At the r²SCAN level, a (001) slab of KTiRu2O6 in Cmcm shows a work function of 2.34 eV.
According to r²SCAN, ThRu2Be2 in Fddd has a calculated density of 9.57 g/cm^3, a formation energy with respect to competing phases of 175 meV/atom, a cohesive energy of 5.52 eV per atom and a density of states at the Fermi level of 0.58 per eV per atom.
According to r²SCAN, a (10-11) slab of Na6O(CO3)2 in R-3 has a surface energy γ of 0.29 J m-2.
According to HSE, TiB3O6 in Pnma has a computed smallest valence-to-conduction band separation at the same k-point of 3.02 eV.
At the r²SCANh level, BiCu23GaAs7S32 in Cm shows a mean atomic volume of 18.4 Å^3/atom.
According to r²SCAN, AuAs in P42/mmc has a shear modulus of elasticity of 14 GPa and a Young's modulus E of 41 GPa.
According to r²SCAN, the (0001) surface of Co3Ga in P63/mmc has a surface energy γ of 1.52 J m-2.
At the HSE level, yttrium sesquiselenide (Y2Se3) in Fddd shows a computed band-gap energy of 2.15 eV.
At the r²SCAN+rVV10 level, SrGa4Se7 in Pmn21 shows an E_f of -0.97 eV per atom.
At the r²SCAN+rVV10 level, SrHg2In in Fm-3m shows a shear modulus of elasticity of 13 GPa and a Young's modulus E of 35 GPa.
According to r²SCAN+rVV10, the (001) surface of Au2SiS3 in P-1 (remark: may be polar) has a surface energy γ of 0.38 J m-2.
According to r²SCAN, InTa2S4 in Pmm2 has an E_f of -1.11 eV per atom.
At the r²SCAN+rVV10 level, Th4Si3Bi in R-3m shows a shear modulus of elasticity of 48 GPa and a Young's modulus E of 122 GPa.
At the r²SCAN level, ZnIn14TcO24 in P-1 shows a shear modulus of elasticity of 64 GPa and a Young's modulus E of 170 GPa.
According to r²SCAN, KTa3O8 in Cmcm has a shear modulus of elasticity of 25 GPa and a Young's modulus E of 66 GPa.
At the r²SCAN+rVV10 level, La5Au2Bi in I4/mcm shows a calculated density of 8.70 g/cm^3, a formation energy with respect to competing phases of 33 meV/atom, a cohesive energy of 4.68 eV per atom and a density of states at the Fermi level of 0.94 per eV per atom.
According to r²SCAN, GaTi2GeTe2 in P-4m2 has a mean atomic volume of 19.4 Å^3/atom.
At the r²SCAN level, BaIrO4 in P-1 shows an incompressibility of 66 GPa.
According to r²SCAN+rVV10, SrSnSe2 in Fd-3m has a mean atomic volume of 29.1 Å^3/atom.
At the r²SCAN level, Sc2B2Cl in P63/mmc shows an incompressibility of 117 GPa.
At the r²SCAN level, Ca5Pd2Ge in I4/mcm shows a shear modulus of elasticity of 20 GPa and a Young's modulus E of 51 GPa.
Experiment gives ThIr2 (Fd-3m) a volume of 18.60 Å³/atom (diffraction) and a formation enthalpy of -234 kJ/mol (give or take 0.035, by high-temperature direct synthesis calorimetry). According to GGA-PBEsol, ThIr2 in Fd-3m (compare: mixture) has a PBEsol equilibrium volume of 18.42 Å^3/atom and a formation energy calculated with the PBEsol functional of -0.795 eV per atom.
According to r²SCAN+rVV10, ordered Mg0.5Hg0.5Te in R3m has a magnetic moment of 0.00 μ_B/atom.
At the HSE level, Li2LuSiN3 in C2/m shows a computed band-gap energy of 3.80 eV.
According to r²SCAN, Na2LiBa4AgTe4F4 in P222 has a magnetic moment of 0.00 μ_B/atom.
According to r²SCAN, KZr6Se8 in P-3 has a surface energy of the most stable facet and termination of 0.40 J m-2.
At the HSE level, CuMg3AlTe5 in P21 shows a computed band-gap energy of 2.73 eV.
According to r²SCAN+U, Ti4W6O25 in Cmmm has a computed band-gap energy of 0.00 eV.
At the HSE level, Ca6Y2O9 in P-3m1 shows a computed band-gap energy of 5.22 eV.
According to r²SCAN, a (100) slab of Ru3Nb5O16 in P-421m has a surface energy γ of 1.32 J m-2.
According to HSE, Ca3Y2Si3O12 in I41/acd has a computed band-gap energy of 4.99 eV.
At the r²SCAN level, Pt2ZnAl2Si in P-4m2 shows a calculated density of 8.92 g/cm^3, a formation energy with respect to competing phases of 58 meV/atom, a cohesive energy of 4.85 eV per atom and a density of states at the Fermi level of 0.36 per eV per atom.